First-principles data

| Formula | Symmetry | System | Functional | Remark | Result | measured |
|---|---|---|---|---|---|---|
| ZnPt9Fe2 | P4/mmm | neutral vacancy on the Pt sublattice (V_Pt) (site 1 of 4), cell size N_atoms = 48 | GGA-PBEsol | - | average DOS within approximately ±0.4 eV of the Fermi level 0.892 states/eV per atom; spin polarization around the Fermi energy -20.73 %; net spin magnetic moment per cell 33.34 μ_B; maximum atom-resolved spin moment 3.253 μ_B | - |
| Hf3TaFe4 | P4/mmm | (110) surface, 6.5 Å film | r²SCAN | - | surface energy σ 2.30 J/m2 | - |
| Sc4Ag2HgAl | C2/m | - | OFR2 | - | average DOS within approximately ±0.4 eV of the Fermi level 0.811 states/eV per atom | - |
| AlTa3C2 MAX phase | - | Ti atom occupying a Ta lattice site (Ti_Ta) (3-fold site), 1/24 substitution | r²SCAN | - | substitutional energy -0.62 eV | - |
| CuNiAl3 | Cmcm | - | HISS | doubtful: it relaxed to a cell whose proportions differ from the given one's by over 8% | average DOS within approximately ±0.4 eV of the Fermi level 0.245 states/eV per atom; formation energy referenced to the I4/mmm phases of Ni2Al3 and Cu2Al3 29.36 meV/atom | - |
| LiAg3Ru2O6 | C2/m | - | r²SCAN+rVV10 | - | calculated band gap Eg 0.00 eV | band gap 0.1 eV (powder, optical conductivity) |
| ordered Ga0.625Al0.375As0.75Sb0.25 | Pm | neutral antisite Al on the Sb sublattice (Al_Sb) (next to 1 Al and 3 Ga), 32-atom supercell, referenced to the pure elements | r²SCAN-L | doubtful: it includes the strain energy of another functional's geometry | E_f 1.71 eV | - |
| Sc6PAs5 | C2/m | - | r²SCAN | - | average DOS within approximately ±0.4 eV of the Fermi level 0.114 states/eV per atom | - |